Simulation summary

| Formula | Space group | Case | measured | Functional | Remark | Result |
|---|---|---|---|---|---|---|
| RuSbP | Pmn21 | (110) face, 10.6-Å-thick slab | - | HSE06 | doubtful: the run may have ended in a false, metastable or unconverged electronic or spin state | calculated band gap 0.0 eV |
| CrIr | Pmma | (100) face, 8.3-Å-thick slab | - | PBEsol | - | work function 5.1 eV |
| Sn2SbSe4 | Fdd2 | - | - | r2SCAN+rVV10 | - | density of states within about 0.4 eV of the Fermi level 0.308 states/eV per atom |
| Sc5SbSe5 | C2/m | - | - | LDA | - | volume 21 Å³/atom |
| TiSnSe4 | P-1 | Sn-site In, 1 out of 4 | - | r2SCAN+D3(BJ)-ATM | - | density of states within about 0.4 eV of the Fermi level 0.359 states/eV per atom |
| MgB4 | Pnma | - | volume = 9.04 Å³/atom (diffraction) | MACE-MPA-0 (machine-learned potential) | - | volume 9 Å³/atom |
| Au8Sb | - | (110) slab, thickness ~13 Å, Pd replacing the outermost Au atoms | - | HSE06 | - | calculated band gap 0.0 eV |
| LaZn2GaGe | Imm2 | (010) surface, 8.6 Å film | - | r²SCAN | - | calculated band gap 0.0 eV |
| ScSbO4 | I41md | neutral Sc-on-Sb antisite defect, supercell of 24 atoms | - | MS-B86bl | - | net spin moment of the cell 2 μB; largest spin moment on one atom 0.573 μB |
| KBiSeTe | R3m | (11-20) face, 6.6-Å-thick slab | - | r2SCAN+D4 | - | surface energy 0.5 J/m2 |
| A15 trichromium silicide | - | Si-site Fe, 25% Fe doping | - | r2SCAN-L | - | density of states within about 0.4 eV of the Fermi level 0.798 states/eV per atom; spin polarisation near the Fermi level 1.63 %; net spin moment of the cell 3.154 μB; largest spin moment on one atom 2.106 μB |
| BaAgSi | Immm | (100) surface, 6.7 Å film | - | HSE06 | - | calculated band gap 0.0 eV |
| La3CuO6 | Cmc21 | neutral O vacancy (site 2 of 4), 40-atom cell | - | r²SCAN | - | net spin moment of the cell 6 μB; largest spin moment on one atom 0.895 μB |
| BaSn2Te3 | P-1 | (010) face, 7.0-Å-thick slab | - | HSE06 | - | electron affinity 4.5 eV |
| V2Au | C2/m | (001) face, 5.9-Å-thick slab | - | PBEsol | - | density of states within about 0.2 eV of the Fermi level 0.965 states/eV per atom |
| La4AsTe7 | P-4m2 | neutral interstitial As, 24-atom cell, chemical potentials of the pure elements | - | PBEsol | doubtful: the cell's symmetry or starting geometry may have kept it from a lower structure | formation energy 2.9 eV |